SevenNet-0 (machine-learned potential) run on ordered In0.25Ga0.5Al0.25Sb [Pmm2, orthorhombic] finished: average volume per atom = 31.7 Å3/atom
MACE-MPA-0 (machine-learned potential) run on CsTlBr3 [Fm-3m, cubic] finished: average volume per atom = 42.0 Å3/atom
GGA-PBE run on zinc-blende Si0.5Ge0.5 [F-43m, cubic] finished: average volume per atom = 22.0 Å3/atom
MACE-MPA-0 (machine-learned potential) run on CuInAsCl [R3m, rhombohedral] finished: average volume per atom = 25.9 Å3/atom
GGA-PBE run on In3AlP2N2 [Amm2] finished: average volume per atom = 19.2 Å3/atom
PBE+D3(BJ) run on calcium nitride chloride (Ca2NCl) [R-3m, rhombohedral], uniaxial strain ∥ [0001]: -1% finished: average volume per atom = 18.5 Å3/atom
GGA-PBE run on TaSbO5 [Cmcm, orthorhombic], at a pressure of 3 GPa finished: average volume per atom = 18.0 Å3/atom
GGA-PBE run on Ta5NbC6 [Pmmm, orthorhombic], biaxial ε∥ = -3%, (001) plane finished: average volume per atom = 10.8 Å3/atom
GGA-PBEsol run on In6P3As2Sb [P1, triclinic] (remark: doubtful: it relaxed to a cell whose proportions differ from the given one's by over 8%) finished: average volume per atom = 27.7 Å3/atom
LDA run on Cu3Sn [Pmmn, orthorhombic], at a pressure of 6 GPa finished: average volume per atom = 13.0 Å3/atom [observed: Cu3Sn (Pmmn) at ambient pressure: volume 14.05 Å³/atom (diffraction)]
PET-OMAD-S (machine-learned potential) run on InSbAlAs3 [Imm2] finished: average volume per atom = 28.0 Å3/atom
r²SCAN run on skutterudite iridium triantimonide finished: average volume per atom = 25.4 Å3/atom [observed: volume 24.76 Å³/atom (diffraction)]
GGA-PBEsol run on AlWN2 [R-3m, rhombohedral] finished: average volume per atom = 9.1 Å3/atom
MACE-MPA-0 (machine-learned potential) run on WSn2 [P6422, hexagonal] finished: average volume per atom = 19.3 Å3/atom
GGA-PBEsol run on MgTa2O6 [P42/mnm], +3.6% uniaxial strain along [001] finished: average volume per atom = 11.6 Å3/atom [observed: unstrained MgTa2O6 (P42/mnm): volume 11.38 Å³/atom (diffraction)]
GGA-PBEsol run on In7P5As2 [Imm2, orthorhombic], 48% unlike-species pairs, Imm2 ordering finished: average volume per atom = 26.2 Å3/atom